PBE+D3(BJ) gives TaSbI (space group P3m1) an a of 3.648 Å, a c of 6.696 Å, a volumetric mass density of 9.247 g/cm³ and a mean distance to the closest neighbouring atom of 2.806 Å.

GGA-PBE gives ordered Sc0.8Al0.2N (space group R-3m) an a of 3.142 Å, a c of 38.32 Å, a volumetric mass density of 4.209 g/cm³, a mean distance to the closest neighbouring atom of 2.209 Å, a shortest Sc–neighbor distance in the first coordination shell of 2.239 Å and a longest center-to-vertex distance in the Sc coordination polyhedron of 2.241 Å.

GGA-PBEsol predicts that ScInAlN3 (space group P3m1) has an a of 3.122 Å, a c of 7.612 Å, a volumetric mass density of 5.913 g/cm³, a mean distance to the closest neighbouring atom of 2.171 Å, a shortest N–neighbor distance in the first coordination shell of 2.108 Å and a longest center-to-vertex distance in the N coordination polyhedron of 2.309 Å.

r²SCAN gives TiMoC2 (space group R-3m) (+1.2% uniaxial strain along [0001]) an a of 3.047 Å, a c of 15.33 Å, a volumetric mass density of 6.783 g/cm³, a mean distance to the closest neighbouring atom of 2.169 Å, a shortest C–neighbor distance in the first coordination shell of 2.164 Å and a longest center-to-vertex distance in the C coordination polyhedron of 2.184 Å.

GGA-PBE gives KTlI2 (space group P4/mmm) an a of 4.319 Å, a c of 8.608 Å, a volumetric mass density of 5.143 g/cm³ and a mean distance to the closest neighbouring atom of 3.734 Å.

GGA-PBEsol predicts that SnZrS2 (space group R-3m) (at 1 GPa) has an a of 3.446 Å, a c of 24.61 Å, a volumetric mass density of 5.396 g/cm³, a mean distance to the closest neighbouring atom of 2.713 Å, a shortest S–neighbor distance in the first coordination shell of 2.551 Å and a longest center-to-vertex distance in the S coordination polyhedron of 2.551 Å.

GGA-PBEsol gives KAgBr2 (space group P-3m1) (+0.75% biaxial strain in the (0001) plane) an a of 4.267 Å, a c of 7.189 Å, a volumetric mass density of 4.493 g/cm³, a mean distance to the closest neighbouring atom of 2.970 Å, a shortest K–neighbor distance in the first coordination shell of 3.240 Å and a longest center-to-vertex distance in the K coordination polyhedron of 3.595 Å.

GGA-PBE gives BaSrBi (space group Imm2) (-1.2% biaxial strain in the (100) plane) an a of 5.292 Å, a unit cell dimension b of 5.228 Å, a c of 18.47 Å, a volumetric mass density of 5.642 g/cm³, a mean distance to the closest neighbouring atom of 3.501 Å and a shortest Bi–neighbor distance in the first coordination shell of 3.455 Å.

r²SCAN predicts that AuAg9In2 (space group Cmmm) has an a of 5.829 Å, a unit cell dimension b of 17.69 Å, a c of 4.200 Å, a volumetric mass density of 10.71 g/cm³, a mean distance to the closest neighbouring atom of 2.905 Å and a shortest In–neighbor distance in the first coordination shell of 2.914 Å.

When NaBF4 (Cmcm) is measured, a = 6.842, b = 6.272, c = 6.795 Å (293 K, synchrotron powder XRD, on the paper's own axes). When unstrained NaBF4 (ferruccite, Cmcm) is measured, the density is 2.49 g/cm³ (observed). GGA-PBEsol predicts that ferruccite (NaBF4) (space group Cmcm) (+1% biaxial strain in the (100) plane) has an a of 6.814 Å, a unit cell dimension b of 6.233 Å, a c of 6.918 Å, a volumetric mass density of 2.482 g/cm³, a mean distance to the closest neighbouring atom of 1.561 Å and a shortest F–neighbor distance in the first coordination shell of 1.405 Å.

PBE+U predicts that KMnAs3O9 (space group P-6c2) has an a of 7.114 Å and a c of 10.60 Å.

GGA-PBE gives AuCuV2O4 (space group P-6m2) (under an applied pressure of 15 GPa) an a of 2.737 Å, a c of 12.94 Å, a volumetric mass density of 8.430 g/cm³, a mean distance to the closest neighbouring atom of 1.950 Å and an average of the 4 shortest interatomic distances from the O site of 1.987 Å.

r²SCAN gives GeSiO4 (space group P-6m2) an a of 5.415 Å, a c of 8.838 Å, a volumetric mass density of 2.438 g/cm³, a mean distance to the closest neighbouring atom of 1.630 Å, a shortest Ge–neighbor distance in the first coordination shell of 1.712 Å and a longest center-to-vertex distance in the Ge coordination polyhedron of 1.713 Å.

LDA gives MgZnCu (space group Imma) (uniaxial strain ∥ [100]: +1.2%) an a of 4.969 Å, a unit cell dimension b of 4.955 Å, a c of 6.885 Å, a volumetric mass density of 6.003 g/cm³, a mean distance to the closest neighbouring atom of 2.585 Å and a shortest Mg–neighbor distance in the first coordination shell of 2.839 Å.

PBE+D3(BJ) gives NbWS2Te2 (space group P3m1) an a of 3.386 Å, a c of 12.87 Å, a volumetric mass density of 7.747 g/cm³, a mean distance to the closest neighbouring atom of 2.544 Å, a shortest Te–neighbor distance in the first coordination shell of 2.724 Å and a longest center-to-vertex distance in the Te coordination polyhedron of 2.783 Å.

rev-vdW-DF2 predicts that In2B3Sb5 (space group Fmm2) (at 0.5 GPa) has an a of 6.115 Å, a unit cell dimension b of 20.71 Å, a c of 7.554 Å, a volumetric mass density of 6.046 g/cm³ and a mean distance to the closest neighbouring atom of 2.372 Å.

r2SCAN+D3(BJ) gives W2SSe2Te (space group Cm) an a of 13.50 Å, a unit cell dimension b of 3.325 Å, a c of 5.753 Å, a volumetric mass density of 8.931 g/cm³, a mean distance to the closest neighbouring atom of 2.501 Å and a β (conventional cell) of 99.25 degrees.

GGA-PBE gives In3Al2As2Sb3 (space group Imm2) an a of 4.437 Å, a unit cell dimension b of 4.458 Å, a c of 31.44 Å, a volumetric mass density of 4.879 g/cm³, a mean distance to the closest neighbouring atom of 2.686 Å and a shortest As–neighbor distance in the first coordination shell of 2.567 Å.

Measurements on CoFe (Pm-3m) find a = 2.856 Å (wairauite) and a density of 8.2 g/cm³ (wairauite). GGA-PBEsol gives B2 CoFe (space group Pm-3m) an a of 2.811 Å, a volumetric mass density of 8.581 g/cm³ and a mean distance to the closest neighbouring atom of 2.434 Å.

GGA-PBE gives Zn8Se2Te3S3 (space group Pm) an a of 7.092 Å, a unit cell dimension b of 4.107 Å, a c of 13.60 Å, a volumetric mass density of 4.943 g/cm³, a mean distance to the closest neighbouring atom of 2.458 Å and a β (conventional cell) of 100.2 degrees.

GGA-PBE gives ordered ZnS0.8Se0.2 (space group R3m) an a of 3.891 Å, a c of 47.69 Å, a volumetric mass density of 4.255 g/cm³ and a mean distance to the closest neighbouring atom of 2.367 Å.

r²SCAN predicts that LiAuSn2 (space group P-3m1) (-0.5% uniaxial strain along [0001]) has an a of 4.386 Å, a c of 5.416 Å, a volumetric mass density of 8.122 g/cm³, a mean distance to the closest neighbouring atom of 2.750 Å, a shortest Li–neighbor distance in the first coordination shell of 2.708 Å and a longest center-to-vertex distance in the Li coordination polyhedron of 2.959 Å.

GGA-PBE predicts that ReCrO4 (space group Immm) has an a of 5.658 Å, a unit cell dimension b of 6.564 Å, a c of 6.805 Å, a volumetric mass density of 7.943 g/cm³, a mean distance to the closest neighbouring atom of 1.931 Å and a shortest Cr–neighbor distance in the first coordination shell of 1.882 Å.

GGA-PBE gives RuCoNi2Si8 (space group P2/m) (under an applied pressure of 2.5 GPa) an a of 6.717 Å, a unit cell dimension b of 3.807 Å, a c of 6.728 Å, a volumetric mass density of 5.167 g/cm³ and a mean distance to the closest neighbouring atom of 2.326 Å.

PBE+U gives Rb3V3O8 (space group P-3m1) an a of 5.834 Å and a c of 7.938 Å.

GGA-PBEsol predicts that InGaAlN3 (space group Cm) has an a of 10.84 Å, a unit cell dimension b of 3.247 Å, a c of 4.621 Å, a volumetric mass density of 5.724 g/cm³, a mean distance to the closest neighbouring atom of 1.942 Å and a β (conventional cell) of 115.2 degrees.

GGA-PBE gives In10GaSn (space group C2) an a of 11.54 Å, a unit cell dimension b of 5.754 Å, a c of 10.24 Å, a volumetric mass density of 6.849 g/cm³, a mean distance to the closest neighbouring atom of 3.309 Å and a β (conventional cell) of 107.6 degrees.

GGA-PBEsol predicts that Zn6SeS2Te3 (space group P31m) (under biaxial strain of +1.6% in the (0001) plane) has an a of 7.158 Å, a c of 6.629 Å, a volumetric mass density of 5.183 g/cm³, a mean distance to the closest neighbouring atom of 2.433 Å, a shortest Zn–neighbor distance in the first coordination shell of 2.322 Å and a longest center-to-vertex distance in the Zn coordination polyhedron of 2.632 Å.

Experimentally, ZnS (α, wurtzite, P63mc) has a density of 4.08 g/cm³. GGA-PBEsol gives 30R-zinc(II) sulfide (space group R3m) (R3m (form 1) before relaxation) an a of 3.789 Å, a c of 92.88 Å, a volumetric mass density of 4.204 g/cm³, a mean distance to the closest neighbouring atom of 2.320 Å and a d_min(Zn–any atom) of 2.319 Å.

PBE+D3(BJ) gives HfSSe (space group P2/m) (+1.5% biaxial strain in the (100) plane) an a of 5.906 Å, a unit cell dimension b of 3.717 Å, a c of 6.422 Å, a volumetric mass density of 6.822 g/cm³, a mean distance to the closest neighbouring atom of 2.596 Å and a shortest S–neighbor distance in the first coordination shell of 2.555 Å.

Experiment gives ScAlO3 (perovskite, Pnma) at ambient pressure a density of 4.28 g/cm³. r²SCAN gives scandium orthoaluminate (space group C2/c) (under an applied pressure of 12 GPa) an a of 8.610 Å, a unit cell dimension b of 5.061 Å, a c of 4.988 Å, a volumetric mass density of 4.453 g/cm³, a mean distance to the closest neighbouring atom of 1.878 Å and a shortest Al–neighbor distance in the first coordination shell of 1.841 Å.

r²SCAN predicts that ordered Si0.5Ge2.5P4 (space group Pm) (under an applied pressure of 4 GPa) has an a of 9.610 Å, a unit cell dimension b of 3.689 Å, a c of 9.645 Å, a volumetric mass density of 3.539 g/cm³, a mean distance to the closest neighbouring atom of 2.266 Å and a shortest Si–neighbor distance in the first coordination shell of 2.181 Å.